At the r2SCAN meta-GGA level, BiFeO₄ (space group I4₁md, No. 109) shows a bulk modulus of 167 GPa.

According to r²SCAN+rVV10, Ag3ScZrTe5 (space group P-1) has a formation energy of -0.7 eV per atom.

At the r²SCAN+rVV10 level, YAg3Sb2 (space group P4/nmm) shows a density of 8.31 g/cm³, a cohesive energy of 3.71 eV/atom and a states at Fermi level of 0.183 per eV per atom.

Experimentally, CuTe (Pmmn) has a volume of 21.37 Å³/atom (diffraction). At the r²SCAN+rVV10 level, CuTe (space group C2/m, No. 12) (spin-unpolarized) shows a volume of 23 Å³ per atom.

At the r2SCAN meta-GGA level, BaIrTe₃ (space group P2₁/c, No. 14) shows a formation energy of -1.0 eV per atom.

At the r²SCAN+rVV10 level, ZrC₂N₄ (space group P2₁/c, No. 14) shows a magnetic moment of 0.0 μB per atom.

According to HSE06 hybrid DFT, Sc2MoO5 (space group C2/m) has a volume of 11 Å³ per atom.

According to r2SCAN meta-GGA, Ca₃MoO₅ (space group P2₁/c, No. 14) has a formation energy of -2.8 eV per atom.

According to r²SCAN+rVV10, BiCuInSe₄ (space group C2/m, No. 12) has a volume of 27 Å³ per atom.

At the r²SCAN+rVV10 level, Hf3MoAs6 (space group P21/m) shows a formation energy of -0.7 eV per atom.

According to r2SCAN meta-GGA, a FrRbRaSrBi₂(011) slab (space group Pmc2₁, No. 26) has a surface energy of 0.3 J/m².

According to PBEsol+DMFT at 600 K with a fixed double counting, paramagnetic, Co₆RhPt (space group P-6m2, No. 187) has a paramagnet's gap by DMFT of 0.0 eV, a mass enhancement by DMFT of 2.16, an electronic heat capacity coefficient γ by DMFT, per formula unit of 127.6 mJ/(mol K²), a largest instantaneous local moment along one axis by DMFT of 1.67 μB and a paramagnet's largest lasting local moment along one axis by DMFT of 0.87 μB.

At the r2SCAN meta-GGA level, a Cs₃SrPtBi(001) slab (space group Pmn2₁, No. 31) (remark: may be polar) shows a surface energy of 0.3 J/m².

At the r2SCAN meta-GGA level, Mg₂VO₄ (space group Cm, No. 8) (remark: the magnetic order is undecided) shows a magnetic moment of 0.1 μB per atom.

According to r2SCAN meta-GGA, Hf2B (space group P-3m1) has a formation energy of -0.5 eV per atom.

At the r2SCAN meta-GGA level, Cu₂In₂O₅ (space group Pna2₁, No. 33) shows a bulk modulus of 145 GPa.

According to r2SCAN meta-GGA, Cd7CoCr22S40 (space group Cm) has a density of 4.12 g/cm³, an energy above competing phases of 16 meV/atom and a cohesive energy of 3.95 eV/atom.

According to HSE06 hybrid DFT, MgZr₂O₅ (space group Cmcm, No. 63) has a theoretical band gap of 6.0 eV.

According to r²SCAN+rVV10, Mg₄Se₃S (space group R3m, No. 160) has a density of 3.03 g/cm³, an energy above competing phases of 39 meV/atom and a cohesive energy of 3.80 eV/atom.

At the r²SCAN+rVV10 level, BiGa₂O₅ (space group P4/nmm, No. 129) shows a density of 7.53 g/cm³, an energy above competing phases of 281 meV/atom, a cohesive energy of 4.36 eV/atom and a states at Fermi level of 0.30 per eV per atom.

According to r2SCAN meta-GGA, TaNi₃CuZn₂Ga (space group P4/nmm, No. 129) has a volume of 13 Å³ per atom.

At the r2SCAN meta-GGA level, Mg₂Ti₃O₈ (space group P6₃mc, No. 186) shows a volume of 11 Å³ per atom.

At the r2SCAN meta-GGA level, Li₂BeCl₄ (space group I-42m, No. 121) shows a bulk modulus of 19 GPa.

According to r²SCAN+rVV10, an Ag₂FeSbC₂O₄F₁₂(112) slab (space group Cm, No. 8) (remark: may be polar) has a surface energy of 0.3 J/m².